First-principles data

Within PET-OMat-S (machine-learned potential), RuCo2GeSi2 (space group P4mm) is found to have a formation energy from the elements of -0.33 eV atom⁻¹.

macedonite (PbTiO3) (uniaxially strained by -1.2% along [100]) was studied in PBEsol, where its average volume per atom equals 12.8 Å³ per atom. Experiment gives unstrained PbTiO3 (P4mm) a volume of 12.66 Å³/atom (90 K, diffraction).

the Ta-W-V compound TaWV4 (space group Cmmm, orthorhombic) was studied in HSE12s (remark: doubtful: it relaxed to a cell whose proportions differ from the given one's by over 8%), where its electronic DOS in a window of about ±0.2 eV centered on the Fermi energy equals 0.883 states/eV per atom.

B19 TiAu (space group Pmma) (+0.5% biaxial strain in the (001) plane) was studied in PBEsol, where its mean carrier speed at the Fermi energy equals 3.162 10⁵ m/s, its spin polarization P close to the Fermi level equals 9.44 %, its maximum site-projected spin moment equals 0.446 μ_B, its strain-induced change in total energy equals 0.685 meV/atom and its direction-averaged in-plane stress σip (positive for tension) equals 1.183 GPa. In the lab, TiAu (Pmma) shows an ordered moment of 0.15 μB (for Ti, at 2 K, by neutron diffraction, on a polycrystal).

CdAlInO4 (space group Imma) was studied in mBEEF (remark: doubtful), where its hole conductivity effective mass (directional harmonic mean) equals 1.452 mₑ.

magnesium zinc oxide (MgZnO2) (space group P3m1, trigonal) (uniaxially strained by +1.5% along [0001]) was studied in vdW-DF-cx, where its average volume per atom equals 12.2 Å³ per atom.

Within r2SCAN, Bi3O4Br (space group P4/mmm, tetragonal) is found to have a conduction-band effective mass of 0.28 mₑ.

the Mg-Mo-Pt compound MgMo2Pt3 (space group P4/mmm, tetragonal) was studied in r2SCAN, where its average volume per atom equals 15.2 Å³ per atom.

Within HSE06, the Rh-Ag-Sn compound Rh2AgSn (space group Fm-3m, cubic) is found to have an electronic DOS in a window of about ±0.2 eV centered on the Fermi energy of 0.300 states/eV per atom, a mean carrier speed at the Fermi energy of 6.742 10⁵ m/s, a modulus of rigidity (Hill average) of 62.40 GPa, an E_VRH of 168.2 GPa, a C11 of 234.4 GPa and a C12 of 159.3 GPa.

Within HSE06, Ti3In (space group P4/mmm) (remark: doubtful: it includes the strain energy of another functional's geometry) is found to have a formation energy from the elements of -0.10 eV atom⁻¹.

Within MS2, WNiCuAl (space group F-43m) is found to have an electronic DOS in a window of about ±0.2 eV centered on the Fermi energy of 0.934 states/eV per atom and a mean carrier speed at the Fermi energy of 2.854 10⁵ m/s.

Within BLYP, TaRh (space group P4/mmm) is found to have an average volume per atom of 16.6 Å³ per atom.

TiVInC (space group P-6m2) was studied in PBEsol, where its average volume per atom equals 13.8 Å³ per atom.

Within r2SCAN, the Ta-Ti-Ni-Al compound Ta2TiNi6Al3 (space group Immm, orthorhombic) is found to have an electronic DOS in a window of about ±0.4 eV centered on the Fermi energy of 0.665 states/eV per atom, a highest zone-center phonon frequency of the computed cell of 330.3 cm-1 and an E_mix (ref. TiNi2Al and TaNi2Al, both Fm-3m) of 0.332 meV/atom.

Al2HF5 (space group C2, monoclinic) was studied in PBEsol, where its average volume per atom equals 10.7 Å³ per atom.

Within r2SCAN, potassium rubidium bismuth fluoride (K2RbBiF6) (space group R3, rhombohedral) (biaxially strained by +3% in the (11-20) plane, cell otherwise fixed) is found to have a static dielectric constant κ of 6.5.

ThNCl (space group P4/nmm, tetragonal) was studied in LDA (VWN), where its computed energy gap equals 2.36 eV. In experiments on ThNCl (P4/nmm), the band gap is 3.79 eV (UV-vis diffuse reflectance).

AgGa3As2Se2 (space group P-4m2, tetragonal) was studied in r2SCAN (remark: without LO-TO splitting), where its ω_max(Γ) equals 278 cm-1.

Within LDA, SiGe3N4O2 (space group P1, triclinic) is found to have a conduction-band effective mass of 0.38 mₑ.

Within r2SCAN, Si4GeSn3 (space group Cmm2) (+1.5% biaxial strain in the (001) plane) is found to have an electronic DOS in a window of about ±0.2 eV centered on the Fermi energy of 0.013 states/eV per atom, a strain-induced change in total energy of 4.194 meV/atom and a direction-averaged in-plane stress σip (positive for tension) of 1.718 GPa.

Within PET-OMat-S (machine-learned potential), Ba2BiSbO6 (space group C2/m) (+1% uniaxial strain along [100]) is found to have a strain-induced change in total energy of 0.700 meV/atom and an axial stress under uniaxial loading (tensile positive) of 1.442 GPa.

Within PET-OMAD-S (machine-learned potential), the Cd-Pt-Hg compound Cd3Pt4Hg (space group I4/mmm, tetragonal) is found to have a modulus of rigidity (Hill average) of 48.24 GPa, an E_VRH of 131.6 GPa, a C11 of 207.0 GPa, a C12 of 124.4 GPa, a C13 of 145.4 GPa and a C33 of 211.2 GPa.

sodium aluminum gallium sulfide (Na2AlGaS4) (space group I-4, tetragonal) was studied in GW (G0W0 from PBEsol), where its computed minimum direct band gap equals 4.677 eV.

ZrAgPdAl (space group F-43m) was studied in PBEsol, where its electron-phonon resistivity at 300 K equals 58.6 μΩ cm.

Within r2SCAN, HfSnO4 (space group Pnc2) is found to have a formation energy from the elements of -2.80 eV atom⁻¹.

Within PBEsol, SrNiSeO6 (space group P312) (at 4 GPa) (remark: doubtful) is found to have a static dielectric constant κ of 10.7.

Within MACE-MPA-0 (machine-learned potential), MoGeSi (space group I4mm, tetragonal) is found to have a minimum optical phonon frequency ω_min at the Γ point (imaginary modes negative) of 177.6 cm-1.

Within TM, Al2CO (space group P-4m2) is found to have a hole conductivity effective mass (directional harmonic mean) of 0.707 mₑ.

WTa2Mo6 (space group P-31m) was studied in r2SCAN, where its average volume per atom equals 16.1 Å³ per atom.

CaAg2Ga3 (space group P6/mmm) was studied in r2SCAN, where its electronic DOS in a window of about ±0.2 eV centered on the Fermi energy equals 0.253 states/eV per atom, its ħω_p (directional average) equals 6.389 eV, its ħω_p,ab equals 6.348 eV, its Drude ħω_p (c-axis component) equals 6.470 eV, its (ρλ)_avg over directions equals 13.09 10⁻¹⁶ Ω m² and its ρ0λ within the basal plane equals 13.26 10⁻¹⁶ Ω m².

Within r2SCAN, the Pt-Ni-Ag-Al compound PtNiAgAl3 (space group P4mm, tetragonal) (in the unit cell of PtNiCuAl3) is found to have an electronic DOS in a window of about ±0.2 eV centered on the Fermi energy of 0.263 states/eV per atom.

Within vdW-DF3-opt1, B2Al4AsSb5 (space group P3m1, trigonal) (remark: without LO-TO splitting) is found to have an ω_max(Γ) of 534 cm-1.